DFT results

## 2H-silver aluminium oxide
r²SCAN results
volume: 11.0 A^3/atom
experiment: volume = 11.09 Å³/atom (diffraction)

## YCo2Ga3 in Cmcm
r²SCAN results
volume: 15.6 A^3/atom

## SrReO4 in No. 14
r²SCAN results
volume: 14.4 A^3/atom

## Tb11Au4In9 in No. 65
r²SCAN results
volume: 25.2 A^3/atom

## Ba4Ga2O7 in P21/c
r2SCAN+rVV10 results
volume: 17.1 A^3/atom
experiment: volume = 17.47 Å³/atom (diffraction)

## YS2 (yttrium disulfide) in No. 12
r2SCANh results
volume: 22.9 A^3/atom

## Mn5Ga3 in No. 123
r²SCAN results
volume: 14.1 A^3/atom

## NH4FePO4·H2O in No. 7
r2SCAN+U+rVV10 results
volume: 8.4 A^3/atom

## Ag2CdSiTe3Se in No. 8
r²SCAN results
volume: 30.0 A^3/atom

## ZnInSbTe in No. 160
r2SCAN+rVV10 results
volume: 31.6 A^3/atom

## Ti2FeRu3Rh2B2 in No. 10
r²SCAN results
volume: 12.4 A^3/atom

## ScRuSi in No. 189
r²SCAN results
volume: 15.3 A^3/atom

## CsCrF4 in No. 189
r2SCAN+U results
volume: 17.2 A^3/atom
experiment: volume = 17.28 Å³/atom (293 K, diffraction)

## RuGe2 in No. 12
r²SCAN results
volume: 15.6 A^3/atom

## Th3OsC3 in No. 123
r²SCAN results
volume: 18.8 A^3/atom

## YPt2In in P63/mmc
r2SCAN+rVV10 results
volume: 19.9 A^3/atom